Simulation summary

Li2CeBr4Cl2 [C2/m] was studied in r2SCAN, where its theoretical density equals 3.50 g/cm^3, its energy relative to the most stable decomposition products equals 32 meV per atom and its E_coh equals 3.55 eV atom⁻¹.
Within r2SCAN, TaLiN2 [I4_1/amd] is found to have a theoretical density of 8.92 g/cm^3 and an E_coh of 6.05 eV atom⁻¹.
Within r2SCAN, Nb2BAs [R3m] is found to have a total magnetic moment per atom of 0.00 μB/atom.
Within r2SCAN+rVV10, CeAgLiCl6 [P312] is found to have a theoretical density of 3.49 g/cm^3, an energy relative to the most stable decomposition products of 17 meV per atom and an E_coh of 3.77 eV atom⁻¹.
NiCo2O4 [P4122] was studied in r2SCAN+U, where its enthalpy of formation equals -1.19 eV atom⁻¹.
SnI2·2H2O [I-4m2] was studied in HSE06, where its calculated band-gap energy equals 1.49 eV.
LiGa2 [P63/mmc] was studied in r2SCAN, where its theoretical density equals 4.77 g/cm^3, its energy relative to the most stable decomposition products equals 22 meV per atom, its E_coh equals 2.69 eV atom⁻¹ and its total density of states (TDOS) at EF equals 0.31 per eV per atom.
Within HSE06, Pt2Ba2S [R-3m] is found to have a calculated band-gap energy of 0.81 eV.
Within r2SCAN, Ga3W2Hf3H [P6_3/mcm] is found to have a total magnetic moment per atom of 0.00 μB/atom.
Within r2SCAN, YCoAl5 [P4/mmm] is found to have a total magnetic moment per atom of 0.00 μB/atom.
PtMg2H2 [I4/mmm] was studied in r2SCAN, where its mean atomic volume equals 12.3 Å^3/atom.
WHg2Te2O8 [P-1] was studied in r2SCAN (remark: without LO-TO splitting), where its highest phonon wavenumber at q = 0 (without LO–TO splitting) equals 951 cm⁻¹.
Within r2SCAN, of the electrons alone, MgPbSe2 [R-3m] is found to have a refractive index n of 3.050 and a birefringence Δn of 0.167.
KHSe [R3m] was studied in r2SCAN+rVV10, where its theoretical density equals 2.65 g/cm^3, its energy relative to the most stable decomposition products equals -71 meV per atom and its E_coh equals 2.81 eV atom⁻¹.
KTa(PO4)2 [R-3] was studied in r2SCAN, where its frequency of the highest optical mode at q = 0 neglecting LO–TO splitting equals 1295 cm⁻¹, its dominant Raman peak position (120–400 cm⁻¹ window) equals 374 cm⁻¹, its scattering efficiency S of the strongest band at Raman shifts from 120 to 400 cm⁻¹ equals 122.9 10⁻⁹ per cm and steradian, its total Raman scattering efficiency in the 120–400 cm⁻¹ range (excluding LO modes) equals 161.5 10⁻⁹ per cm and steradian and its peak area of the strongest Raman mode in the 120–400 cm⁻¹ region normalized to the area of the entire spectrum equals 31 %.
Within r2SCAN, AlBr2O6Cl [C2] is found to have a theoretical density of 2.95 g/cm^3 and an E_coh of 2.96 eV atom⁻¹.
Within r2SCAN, matlockite-type barium fluoroiodide [P4/nmm] is found to have an ε∞ of 3.47, a lowest optical phonon frequency of 65 cm⁻¹ and a maximum phonon frequency ω_max of 304 cm⁻¹.
ScAu2Al [Fm-3m] was studied in r2SCAN, where its total magnetic moment per atom equals 0.00 μB/atom.
Within r2SCAN+rVV10, indium(III) iodide (InI3) [R-3] is found to have a calculated smallest direct gap of 2.06 eV.
AlYSi [Cmcm] was studied in PBEsol, Reuss's bound at 300 K, where its Reuss lower bound on the bulk modulus at T = 300 K from GGA-PBEsol equals 90 GPa.
Within r2SCAN, Na2Cd3O4 [Cm] is found to have an electron effective mass of 0.22 m0.
ScCaNaF6 [P3] (compare: mixture) was studied in RPBE against the same mixture, where its RPBE energy relative to the mixture of competing phases equals 26 meV per atom.
Within r2SCAN, BeNa2H4 [P2_1/m] is found to have a theoretical density of 1.20 g/cm^3, an energy relative to the most stable decomposition products of 6 meV per atom and an E_coh of 2.49 eV atom⁻¹.
Rb2NaBiBr6 [Fm-3m] was studied in r2SCAN, where its electronic part of the relative permittivity at the r²SCAN level equals 3.24.
Within PBE, SnZnMg [F-43m] is found to have an enthalpy of formation of -0.02 eV atom⁻¹.
Within r2SCAN, SnNaP [P6_3mc] is found to have a theoretical density of 3.63 g/cm^3 and an energy relative to the most stable decomposition products of 32 meV per atom.
Within r2SCAN, copper antimony disulfide (CuSbS2) [Cmc2_1] is found to have an enthalpy of formation of -0.28 eV atom⁻¹. Experiment gives CuSbS2 (Pnma) a formation enthalpy of -126.9 kJ/mol (powder, 298 K, EMF with a Cu+ solid electrolyte).
NbOI2 [C2] was studied in r2SCAN, of the electrons alone, where its refractive index n equals 2.618 and its birefringence Δn equals 0.628.
Within DD-r2SCANH with spin-orbit coupling, silver hexacyanoiridate (Ag3Ir(CN)6) [Cm] is found to have a calculated band-gap energy of 6.91 eV.
SnMoO4 [Cc] was studied in HSE06, where its calculated smallest direct gap equals 1.77 eV.
Within r2SCAN, from the Fermi surface, ZrRuSi [P-62m] is found to have an average Drude plasma frequency of 4.06 eV.
Within HSE06, HF4N [Cmc2_1] is found to have a calculated band-gap energy of 9.03 eV.